When the ordered Cd0.5Mg0.5S0.5Se0.5 (11-20) surface in R3m (8.3 Å film) is calculated with r2SCAN, the electron affinity (EA) is 3.70 eV.

When the HfMoN2 (11-20) surface in P-6m2 (7.4 Å film) is calculated with vdW-DF-C09 (remark: doubtful: it includes the strain energy of another functional's geometry), the γ_surf is 2.12 J/m².

When In5AlP4As2 in P3m1 is calculated with r2SCAN, the a-axis length is 4.163 Å and the c lattice constant is 20.54 Å.

When a neutral Cu vacancy in CuGaGe2O6 in R3 (40-atom cell, from the pure elements) is calculated with MACE-MPA-0 (machine-learned potential), the formation energy is -0.93 eV.

When t-HfO2 is calculated with PBE, the V/N is 11.3 Å^3/atom. When HfO2 (P21/c) is measured, the volume is 11.53 Å³/atom (diffraction).

We ran GFN1-xTB (tight binding) on SiGe5C6 in P31m and found that its bulk modulus B is 157 GPa.

We ran PBEsol on the RuCoNi (0 1 0) surface in P2_1/m (6.4 Å film) and found that its γ_surf is 2.92 J/m².

When NbWS4 in Cm is calculated with PBE+rVV10L, the calculated E_gap is 0.00 eV.

When the ordered In0.5Ga0.5As (11-20) surface in P3m1 (4.2 Å film) is calculated with r2SCAN+D4, the valence band maximum below the vacuum level is 5.66 eV.

When the Ti3CN2 (10-10) surface in P-3m1 (10.4 Å film) is calculated with PBE, the work function is 3.77 eV.

When 1T-CrTe2 is calculated with vdW-DF, the calculated E_gap is 0.00 eV.

When rutile-type VF2 is calculated with HSE06, the calculated E_gap is 3.10 eV.

When the (10-10) surface of HfTa2C3 in P-3m1 (5.5 Å film) is calculated with PBEsol, the average DOS within approximately ±0.2 eV of the Fermi level is 0.539 states/eV per atom.

We ran PBE on the rock-salt PbSe (1 1 0) surface (13.1 Å film) and found that its valence band maximum below the vacuum level is 4.70 eV.

When the (11-20) surface of MgGeN2 in P3m1 (6.4 Å film) is calculated with PET-MAD-S 1.6 (machine-learned potential), the γ_surf is 1.29 J/m².

When S substituting for N in CuAu-ordered GaAlN2 in P-4m2 (1 in 16) is calculated with PBE, the a-axis length is 3.213 Å, the c lattice constant is 4.530 Å, the average of the 4 shortest interatomic distances from the doping site is 2.304 Å and the relative change in volume per atom is 4.432 %.

When a (110) thin film of RuNi (about 9 Å thick ({100} on the underlying cubic axes)) is calculated with PBEsol, the calculated E_gap is 0.00 eV.

When W3Ge2Si4 in Fmm2 is calculated with PBE, the average DOS within approximately ±0.4 eV of the Fermi level is 0.187 states/eV per atom.

When rock-salt InSe in Fm-3m is calculated with PBE, the V/N is 25.9 Å^3/atom.

When a (110) film of NiFe (about 9 Å thick ({100} on the underlying cubic axes), with Ru for the outermost Fe) is calculated with PBEsol, the mean nearest-neighbour (NN) spacing is 2.449 Å, the thickness excluding van der Waals radii is 7.155 Å and the minimum distance d_min from a substitution site to any atom in the rest of the slab is 2.487 Å.

When the (010) surface of orthorhombic ZnGeN2 in Pna21 (16.2 Å film) is calculated with PBE, the mean nearest-neighbour (NN) spacing is 1.897 Å, the film thickness measured between the outermost atomic centers is 15.00 Å and the smallest interatomic separation is 1.774 Å.

We ran LDA on a sheet of BN in P-6m2 (4 layers) and found that its calculated lowest direct band-gap energy E_dir is 4.216 eV. In experiments on BN (hexagonal (h-BN), P63/mmc), the smallest direct gap is 6.4 eV (film, 300 K, photocurrent spectroscopy).

We ran PET-OMAD-S (machine-learned potential) on cubic PdSe2 and found that its formation energy per atom is -0.30 eV/atom.

We ran PBEsol on the (11-20) surface of PbCdTe2 in R-3m (6.6 Å film) and found that its γ_surf is 0.44 J/m².

When the Si(Ge) (q = 0) defect (site 7 of 8) in ordered Sn0.0625Si0.4375Ge0.5 in Pm (32-atom cell) is calculated with HSE06@PBE, the calculated largest gap near EF is 0.793 eV and the calculated ε(lowest unoccupied) − ε(highest occupied) is 0.793 eV.

We ran PBE on the CsNa2BO3 (1 0 0) surface in Pmmn (5.9 Å film) and found that its valence band maximum below the vacuum level is 2.75 eV.

When ScInGa2O6 in P-3m1 is calculated with PBEsol, the εs is 17.9.

When the (001) surface of CdO in Fm-3m (7.1 Å film) is calculated with PBE (remark: doubtful), the work function is 4.90 eV.

When ZrNb3C2N2 in P3m1 is calculated with PBEsol, the V/N is 11.0 Å^3/atom.

When a neutral Se vacancy (next to 1 Mo and 2 W) in W2MoS4Se2 in Cm (27-atom cell) is calculated with HSE06@PBE, the calculated largest gap near EF is 1.026 eV and the calculated ε(lowest unoccupied) − ε(highest occupied) is 1.026 eV.

We ran PBEsol on the Al(C) defect in CSi7 in R3m (1 in 4) and found that its average DOS within approximately ±0.4 eV of the Fermi level is 0.181 states/eV per atom.

When Li2AgBr3 in C2/m is calculated with MACE-MPA-0 (machine-learned potential), the formation energy per atom is -1.25 eV/atom.